First-principles data

orthorhombic Fe3NiB2 (space group Fmm2) was studied in DFT-PBEsol, where its mean atomic volume equals 8.7 Å³/atom.
vanadium(IV) oxide(B) was studied in MACE-MPA-0 (machine-learned potential), where its mean atomic volume equals 12.0 Å³/atom. Experiment gives it a volume of 11.42 Å³/atom (diffraction).
Within DFT (LDA), trigonal KTlBr2 (space group P-3m1) is found to have a compression modulus of 23 GPa.
Within DFT-PBEsol, cubic caesium tin iodide (space group Pm-3m) (same cell size and shape as CsGeI3) is found to have a mean nearest-neighbor separation of 3.160 Å and an average Sn-site bond length (6 nearest neighbors) of 2.918 Å.